{"compound": "Ta3O7F", "space_group": "Cmmm", "method": "r2SCAN+rVV10", "volume [Å³ per atom]": 12.0}
{"compound": "TlSr3N", "space_group": "P6_3/mmc, no. 194", "method": "r2SCAN+rVV10", "formation energy [eV per atom]": -0.63}
{"compound": "ZnGeSe2", "space_group": "P3m1, no. 156", "method": "HSE06 hybrid DFT", "computed least direct gap [eV]": 1.87}
{"compound": "LuAsSe", "space_group": "P4/nmm", "method": "rev-vdW-DF2", "density [g/cm³]": 8.66, "states at Fermi level [per eV per atom]": 0.194}
{"compound": "RbGeAsI6", "space_group": "R3, no. 146", "method": "r2SCAN meta-GGA", "volume [Å³ per atom]": 48.4}
{"compound": "Zn3CuLi2", "space_group": "P-3m1, no. 164", "method": "PBEsol, Reuss's bound at 300 K", "Reuss bulk modulus at 300 K by PBEsol [GPa]": 61}
{"compound": "SrCs2H2F2", "space_group": "Pbam, no. 55", "method": "r2SCAN+rVV10", "net magnetic moment [μB per atom]": 0.00}
{"compound": "6H-SiC", "method": "HSE06 hybrid DFT", "computed least direct gap [eV]": 4.12, "experimental value": "SiC (cubic, F-43m): smallest direct gap 6.0 eV (300 K)"}
{"compound": "Zr2Te4O11Cl2", "space_group": "P-1", "method": "DD-r2SCANH with spin-orbit coupling", "excess of the least direct gap over the band gap by DD-r2SCANH [eV]": 0.10}
{"compound": "CdNa2Cl4", "space_group": "Pbam, no. 55", "method": "HSE06 hybrid DFT", "computed band gap [eV]": 5.15}
{"compound": "Na2CO3", "space_group": "Cc, no. 9", "method": "r2SCAN meta-GGA", "electronic permittivity": 2.27, "lowest optical vibration [cm⁻¹]": 74, "highest vibration at Γ, with the longitudinal shift [cm⁻¹]": 1564, "polar coupling factor 1/ε∞ − 1/ε0": 0.287}
{"compound": "V3Cd3RbO11", "space_group": "P2_1/c, no. 14", "method": "r2SCAN meta-GGA", "volume [Å³ per atom]": 14.2, "experimental value": "volume 14.22 Å³/atom (diffraction)"}